Calculated properties

With DFT (PBE), we obtain for In4Sb3As (P-43m) (remark: doubtful: it includes the strain energy of another functional's geometry) an InAs–InSb mixing energy (F-43m endmembers as reference) of 14.69 meV atom⁻¹.
Calculations on beta-Ga2O3 with DFT (r2SCAN) yield a theoretical smallest direct gap of 2.967 eV. When it is measured, the smallest direct gap is 4.9 eV (β, ARPES).
Calculations on a sheet of Al2SeS (R3m) (2 layers) with PBE+D3(BJ) yield a cleavage energy Ecl of 0.29 J/m^2.
Calculations on I(S) (next to 3 In) in ordered In0.5Ga0.5S0.5Se0.5 (R3m, #160) (1/8 substitution) with r2SCAN+D3(BJ) yield a cell parameter a of 3.821 Å, a length of lattice vector c of 49.33 Å, a doped-site bond distance d_avg, averaged over the 3 nearest neighbours of 2.970 Å and a volume change per atom of 2.692 %.
With SCAN, we obtain for O(N) in Ti3CN2 (P-3m1, #164) (1/8 substitution) an average DOS within approximately ±0.4 eV of the Fermi level of 0.372 states/eV per atom.
Calculations on Ga(Ge) in ordered PtGe0.5Si0.5 (Pmn21, #31) (25% Ga doping) with SCAN yield an average DOS within approximately ±0.4 eV of the Fermi level of 0.222 states/eV per atom.
Calculations on Si(Al) in B3 AlAs (1/16 substitution) with DFT (r2SCAN) yield a cell parameter a of 5.666 Å, a doped-site bond distance d_avg, averaged over the 4 nearest neighbours of 2.413 Å and a volume change per atom of -0.550 %.
With GLLB-SC, we obtain for HfPtS4 (C2/m, #12) a theoretical smallest direct gap of 1.421 eV.
With DFT (PBE), we obtain for theta-Al2O3 a cell parameter a of 11.94 Å, a lattice constant b of 2.941 Å, a length of lattice vector c of 5.671 Å and a lattice angle β of the conventional cell of 104.0 °. In the lab, it shows a = 11.86, c = 5.63 Å (powder, X-ray diffraction, on the paper's own axes).
With revPBE, we obtain for the (110) surface of CoCu2 (I4/mmm) (8.7 Å film) an average DOS within approximately ±0.2 eV of the Fermi level of 0.825 states/eV per atom, a spin polarisation in the vicinity of the Fermi level of -71.00 % and a maximum atom-resolved spin moment of 1.807 μ_B.
Calculations on TiWO5 (Pmn21) with DFT (PBE) yield a formation energy of -2.45 eV/atom.
Calculations on Fe(Pt) (4-fold site) in Pt2Pd4GeSi2 (Amm2, #38) (1/8 substitution) with DFT (PBE) yield a cell parameter a of 3.601 Å, a lattice constant b of 11.22 Å, a length of lattice vector c of 6.616 Å, a doped-site bond distance d_avg, averaged over the 4 nearest neighbours of 2.417 Å and a volume change per atom of -1.186 %.
With DFT (PBE), we obtain for ordered Cd0.5Zn0.5Se0.125Te0.875 (Pm, #6) a cell parameter a of 10.70 Å, a lattice constant b of 4.471 Å, a length of lattice vector c of 10.71 Å and a lattice angle β of the conventional cell of 93.44 °.
With DFT (PBE), we obtain for the (100) surface of HfCoNiSi2 (I-4m2, #119) (d_slab = 3.7 Å) an E_surf of 2.08 J/m^2.
Calculations on the (110) surface of rock-salt CaO (Fm-3m, #225) (d_slab = 8.6 Å) with HSE06@PBE yield a theoretical Eg of 3.43 eV. In the lab, bulk CaO (Fm-3m) shows an optical gap of 6.9 eV (at an unstated temperature).
With rev-vdW-DF2, we obtain for a two-dimensional (2D) nanosheet of α-SnSe (layer count 1) (remark: doubtful) a cleavage energy Ecl of 0.49 J/m^2.